Computed values

Ni7Ag (space group Fm-3m) was studied in PBEsol+SOC, where its highest spin moment of any atom equals 0.620 Bohr magnetons and its largest single-atom μ_orb (magnitude) equals 0.052 Bohr magnetons.
Within PET-OMat-S (machine-learned potential), Heusler GdPd2In (biaxial ε_∥ = +1%, (001) plane) is found to have an atomic volume of 20.2 Å³ per atom. Measurements on unstrained GdPd2In (Fm-3m) find a volume of 19.27 Å³/atom (diffraction).
Within r²SCAN, BaSrZn4In2Ga2 (space group Amm2) (in the BaSrMg4In2Ga2 lattice) (remark: without LO-TO splitting) is found to have a highest phonon wavenumber at q = 0 (without LO–TO splitting) of 158 cm^-1.
Within PET-MAD-S 1.6 (machine-learned potential), B2NP (space group I-42d) is found to have an elastic tensor component C44 of 253.5 GPa, a ν_H of 0.143, a theoretical Vickers hardness (H_v, empirical model) of 33.64 GPa, a polycrystalline longitudinal sound velocity of 12.91 km s⁻¹, a S-wave velocity of the polycrystalline material of 8.334 km s⁻¹ and an elastic Debye temperature θ_D of 1328 K.
PtRuAl2 (space group Fm-3m) was studied in PBEsol+DMFT, where its largest long-lived d-shell local moment in the paramagnetic state equals 0.085 Bohr magnetons, its maximum short-time (τ = 0) d-shell moment equals 1.352 Bohr magnetons and its QP mass enhancement equals 1.103.
Within r2SCAN+SOC, TaCo2Ni (space group P4/mmm) is found to have a magnetization M of 0.22 Bohr magnetons per atom.
Hf2PtSe4Te2 (space group Cm) was studied in B1WC, where its theoretical band gap equals 0.84 eV.
Within MACE-MPA-0+D3(BJ) (machine-learned potential), GeSe2O6 (space group P21/c) (biaxial ε_∥ = -0.5%, (100) plane) (remark: doubtful: it relaxed to a cell whose proportions differ from the given one's by over 8%) is found to have an atomic volume of 13.9 Å³ per atom.
OsB (space group I41md) was studied in BEEF-vdW, where its ρλ perpendicular to the c-axis equals 9.649 10⁻¹⁶ Ω m² and its ρ × λ parallel to the c axis equals 8.780 10⁻¹⁶ Ω m².
Cu2SiS3 (space group Cmc21) (biaxial ε_∥ = +0.75%, (010) plane) was studied in HISS, where its theoretical E_g^dir equals 3.095 eV. Measurements on unstrained Cu2SiS3 (Cc) find a band gap of 2.56 eV (powder).
MnPd2Ga (space group Fm-3m) was studied in HSEsol, where its atomic volume equals 14.4 Å³ per atom.
delafossite CuInO2 (space group R-3m) (uniaxial [11-20] strain of +1.5%) was studied in GGA-PBEsol, where its atomic volume equals 13.7 Å³ per atom. Experiment gives unstrained CuInO2 (R-3m) a volume of 13.60 Å³/atom (diffraction).